Compound  Symmetry  System  measured  Theory  Remark  Result
beta-H₂NiO₂  -  atomically thin sheet, 3L  -  rev-vdW-DF2  -  cleavage energy E_cl 0.6 J/m^2
InGaAl₂Sb₄  I4̄2m  -  -  TPSS  -  mean atomic volume 31 A^3/atom
ordered SnSe₀.₅S₁.₅  P3̄m1  -  -  PET-OMat-S+D3(BJ) (machine-learned potential)  -  mean atomic volume 24 A^3/atom
Ga4PN3  P-43m  -  -  optB88-vdW  -  enthalpy of formation -0.4 eV atom⁻¹
Al4PSbAs2  I-4  -  -  r²SCAN  doubtful: it includes the strain energy of another functional's geometry  excess enthalpy over a mechanical mixture of I4̄2m Al₄PAs₃ and I4̄2m Al₄PSb₃ 20.16 meV per atom
PdCoO₂ delafossite  -  neutral Co vacancy, 28-atom supercell  -  GGA-PBE  doubtful: the average over energy may be far from the value at the Fermi level itself, and can even change the other way  electronic density of states near the Fermi level (within about 0.4 eV) 0.543 states/eV per atom
(010) tantalum(V) oxide surface  Pmmn  19.5 Å thick layer  -  GGA-PBEsol  -  average nearest-neighbour interatomic distance 1.916 Å; film thickness (nucleus to nucleus) 17.47 Å; shortest interatomic distance d_min 1.876 Å
C54 TiSi2  Fddd  -  -  PW91  -  electronic density of states near the Fermi level (within about 0.4 eV) 0.361 states/eV per atom
(010) TiNbCN surface  C2/m  7.7 Å thick layer  -  r²SCAN  -  work function Φ 3.5 eV
InGaAl₄As₆  P2  Sb atom occupying an As lattice site (next to 4 Al), 1 out of 12  -  r²SCAN  -  cell parameter a 5.795 Å; unit-cell edge length b 5.796 Å; lattice constant c 9.120 Å; avg. dopant–NN distance (4 neighbors) 2.618 Å; relative change in volume per atom 2.227 %
Mg₅Au  R32  neutral Mg vacancy (next to 2 Au and 10 Mg), Mg-rich case, periodic cell with 24 atoms  -  r²SCAN  -  E_form 0.8 eV
marcasite-type RuTe2  Pnnm  -  RuTe2 (Pa-3): formation enthalpy = -121.1 kJ/mol (powder, 298.15 K, Knudsen effusion mass spectrometry at 860-1030 K)  GGA-PBE  doubtful  enthalpy of formation -0.3 eV atom⁻¹